Simulation summary

Ti3Mn3InBi in Amm2 was studied in PET-OMat-S (machine-learned potential) (remark: without LO-TO splitting), where its highest phonon wavenumber at q = 0 (without LO–TO splitting) equals 266 cm⁻¹.

As measured, ScN (Fm-3m) has a bulk modulus of 221 GPa (powder, synchrotron XRD in a diamond anvil cell to 53.9 GPa). Within SevenNet-l3i5 (machine-learned potential), rock-salt ScN in No. 225 is found to have a bulk modulus B0 of 199 GPa.

CoNaCs₂F₆ in No. 166 (biaxial ε∥ = +0.5%, (0001) plane) was studied in SevenNet-l3i5 (machine-learned potential), where its average volume per atom equals 17.4 A^3/atom.

Sc₅GaN₆ in No. 187 (under uniaxial strain of +3% in the [0001] direction) was studied in PET-OMat-S (machine-learned potential), where its energy difference ΔE with respect to the unstrained lattice equals 8.025 meV atom⁻¹ and its tension-positive uniaxial stress equals 6.188 GPa.

Within DFT-PBE, HfPt2S6 in C2/m (on the lattice of HfPt2Se6) is found to have a theoretical direct gap Eg,dir of 1.205 eV.

AlGa₄InAs₆ in No. 146 (lattice fixed to that of InGa₄AlP₆) was studied in DFT-PBEsol, where its theoretical direct gap Eg,dir equals 0.843 eV.

Within PET-OMAD-S+D3(BJ) (machine-learned potential), Li₂PBiO₆ in No. 146 is found to have a bulk modulus B0 of 84 GPa.

CoFe₂Mn₂ in No. 8 (biaxial ε∥ = +1.2%, (001) plane) was studied in DFT-PBEsol (remark: doubtful), where its average volume per atom equals 10.3 A^3/atom.

rock-salt ZnS in Fm-3m was studied in optB88-vdW, where its DOS near EF (about ±0.2 eV) equals 0.103 states/eV per atom.

Ag₄Ni in No. 12 was studied in DFT-PBEsol, where its calculated density equals 10.60 g/cm³, its mean distance to the closest neighbouring atom equals 2.758 Å, its lattice parameter along the a axis equals 8.827 Å, its b-axis lattice constant equals 3.943 Å, its lattice constant c equals 6.242 Å and its β (conventional cell) equals 135.0 degrees.

LiNa₅S₆ in No. 38 (at p = 0.5 GPa) was studied in DFT-PBE, where its longest Na bond length in the first coordination shell equals 2.950 Å and its relative change in volume ΔV/V0 equals -1.790 %.

Sc4InN5 in C2/m was studied in DFT-PBEsol, where its me* equals 0.41 m_0.